DFT results

compound; space group; system; expt.; method; remark; result
NbW₂CN₂; No. 5; neutral Nᵢ, 24-atom cell, chemical potentials of the pure elements; -; PBEsol; -; formation energy 4.3 eV
β-Ge3N4; P63/m; C substituting for N (site 1 of 2), 12.5% C; -; PBEsol+D3(BJ); -; "total spin magnetic moment of the cell 1 μ_B; highest spin magnetic moment among all atomic sites 0.369 μ_B"
ordered Ga₀.₅Al₀.₅BN₂(010) surface; No. 8; 4.2 Å slab; -; PBE; -; IP 5.4 eV
SnGeSi; No. 156; neutral Oᵢ, 24-atom cell, chemical potentials of the pure elements; -; SevenNet-l3i5 (machine-learned potential); -; formation energy -1.8 eV
ordered Zr₀.₅Ti₀.₅Si₂; No. 22; Hf_Zr, with 25% hafnium; -; PBE; -; DOS near EF (about ±0.4 eV) 0.353 states/eV per atom
HfPtS₄; No. 10; two-dimensional (2D) nanosheet, 3-layer; -; LDA; -; IP 6.2 eV
PtTe₂; No. 164; neutral V_Pt, supercell of 27 atoms; -; PBEsol; -; DOS near EF (about ±0.4 eV) 0.434 states/eV per atom
Ga3Al3As3Sb2P; P31m; -; -; PBEsol; -; "reciprocal of the direction-averaged inverse hole effective mass 0.179 m_e; shear modulus (VRH average) 37.35 GPa; polycrystalline Young's modulus (Hill) 94.40 GPa; max. Γ phonon freq. (computed cell) 389.2 cm^-1; mixing enthalpy with respect to P3m1 GaAlAsSb and P3m1 GaAlAsP -6.770 meV atom⁻¹; Hill-averaged Poisson ratio 0.264"
CoAg; R-3m; (10-10) surface, 5.5 Å film; -; PBE; -; "average nearest-neighbor distance ⟨dNN⟩ 2.491 Å; film thickness (nucleus to nucleus) 4.960 Å; minimum atomic pair distance r_min 2.310 Å"
B₆P(10-11) surface; No. 166; 9.5 Å slab; -; PBE; doubtful; minimum atomic pair distance r_min 1.682 Å
antifluorite Na₂O; -; -; -; PBE; -; "mean clamped-ion dielectric constant 3.246; n∞ (orientational average) 1.802; birefringence (ne − no) 0.000"
CuAl2-type Ta₂Ni(101) surface; -; 5.8 Å slab; -; EAM (force field); -; surface energy σ 2.3 J/m^2
InGaSeTe; R3m; sheet, 1 layer; -; MACE-MPA-0+D3(BJ) (machine-learned potential); -; formation energy -0.3 eV/atom
TaSi; No. 194; -; -; r2SCAN; doubtful: it includes the strain energy of another functional's geometry; formation energy 0.2 eV/atom
ordered In₀.₅Ga₀.₅Te; -; neutral V_In (site 2 of 2) in a sheet, supercell of 36 atoms; -; PBEsol; doubtful; work function 5.4 eV
pyrite FeS₂; -; P_S, with 12.5% phosphorus; -; HSE06; -; "calculated largest energy gap near the Fermi level 0.484 eV; calculated energy separation between the highest filled and lowest empty states 0.000 eV; total spin magnetic moment of the cell 1 μ_B; highest spin magnetic moment among all atomic sites 0.387 μ_B"
Na₂LiRh₃O₆; No. 12; neutral Liᵢ, supercell of 36 atoms; -; r2SCAN; -; maximum host-atom displacement 1.035 Å
BiSbS3; Pnma; sheet, 1 layer; -; HSE06@PBE; -; IP 6.2 eV
B1 NaCl(110) surface; -; 18.1 Å slab; NaCl (Fm-3m): surface energy 0.3 J/m² (in air, splitting); PBE+rVV10L; doubtful: it includes the strain energy of another functional's geometry; surface energy σ 0.4 J/m^2
S; No. 152; Bi_S, site fraction 1/27; undoped S (Fddd): band gap 2.5 eV; LDA; -; "calculated largest energy gap near the Fermi level 0.961 eV; calculated energy separation between the highest filled and lowest empty states 0.396 eV"
Li₂CaSiO₄(100) surface; No. 121; 12.6 Å slab; -; LDA; doubtful: it includes the strain energy of another functional's geometry; surface energy σ 1.4 J/m^2
MgZn₂S₃; No. 156; neutral V_S (next to 4 Zn), supercell of 24 atoms; -; HSEsol; -; "calculated largest energy gap near the Fermi level 2.244 eV; calculated energy separation between the highest filled and lowest empty states 2.244 eV"
Ge₂SiC; No. 160; -; -; PBEsol; -; DOS near EF (about ±0.2 eV) 0.143 states/eV per atom
CdZnAsPS₆; No. 1; -; -; HSE06; -; calculated E_gap 2.8 eV
ThCr2Si2-type LaPd₂As₂; -; -; -; r²SCAN+rVV10; -; DOS near EF (about ±0.4 eV) 0.328 states/eV per atom
Si2GeSn; Cm; -; -; PBEsol; -; formation energy 0.1 eV/atom
KICl₂; No. 14; neutral V_I (2-fold site), supercell of 32 atoms; -; B3LYP; -; "calculated largest energy gap near the Fermi level 2.196 eV; calculated energy separation between the highest filled and lowest empty states 1.375 eV; total spin magnetic moment of the cell 1 μ_B; highest spin magnetic moment among all atomic sites 0.347 μ_B"
Cu₂Al₃(010) surface; No. 12; 8.7 Å slab; -; r2SCAN; -; work function 4.2 eV
ZrSSe; -; neutral V_Zr (next to 2 S and 4 Se) in a sheet, supercell of 36 atoms; -; PBEsol; -; IP 6.0 eV
Sr2HfZrN4; C2/m; (010) surface, 5.0 Å film; -; PBEsol; -; surface energy σ 2.0 J/m^2
InGaO3; R32; -; InGaO3 (P63/mmc): volume 11.42 Å³/atom (diffraction); PBEsol+D3(BJ); -; volume 11 A^3/atom
Ru₃PtO₈; No. 65; N_O (site 2 of 3), with 3.12% nitrogen; -; PBE; doubtful: the average over energy may be far from the value at the Fermi level itself, and can even change the other way; DOS near EF (about ±0.4 eV) 0.511 states/eV per atom